First-principles data

W23ReN48 (C222); DFT (r2SCAN); formation energy per atom -0.3 eV per atom
ZrCoSi (Pnma), double counting: fixed, kelvin: 600; r2SCAN+DMFT at 600 K with a fixed double counting; magnetic-ion character at the poorer band edge in DMFT, set to 0 if gapless or if a wide band determines the gap 0.00 %
In2AsTe (P4/mmm); DFT (r2SCAN); bulk modulus K 58 GPa
wurtz-stannite Ag2CdSiS4; r2SCAN+rVV10; formation energy per atom -0.6 eV per atom
Zr2InN (P63/mmc); r2SCAN+rVV10; bulk modulus K 147 GPa
Ta2CrB2 (P4/mbm); DFT (r2SCAN); formation energy per atom -0.7 eV per atom
Ti2SiN (P63/mmc), neutral nitrogen vacancy; r2SCAN with the RPA's correction; RPA-corrected E_f(V_N) 3.84 eV
SrPbSiO4 (P212121); DFT (r2SCAN); formation energy per atom -2.7 eV per atom
Mg15Zn9Se16S8 (P1), no spin; r2SCANh; formation energy per atom -1.3 eV per atom
Bi2Mg4O9 (P-3c1); hybrid DFT (HSE06); formation energy per atom -1.8 eV per atom
thallium gallium telluride (I4/mcm); r2SCAN+rVV10; average volume per atom 30 Å³ per atom [experimental value: volume = 30.48 Å³/atom (diffraction)]
Zn2Sn2SbAs3 (C2); r2SCAN+rVV10; rigidity modulus 33 GPa; Young's modulus 84 GPa
InAl2As3 (Cc), (010)-oriented surface; RPBE; DFT (RPBE) adsorption energy for H* 0.65 eV
BiSc16In15S48 (P1); HSE06+D3; formation energy per atom -1.4 eV per atom
Mg2ZnS3 (Cmc21); r2SCAN+rVV10, with faces that a learned potential relaxed and DFT didn't; nanoparticle formation energy ΔE_f at a size of 5 nm, using slab models relaxed only with a machine-learned interatomic potential -1.282 eV per atom
Zn2GaO2N (Cmc21), silver in an interstitial position; a hydrogen-like model (on r2SCAN's band mass) (remark: a hydrogen-like estimate); defect donor level below the conduction band edge 0.03 eV; depth of the defect's deepest level from the nearer band edge 0.03 eV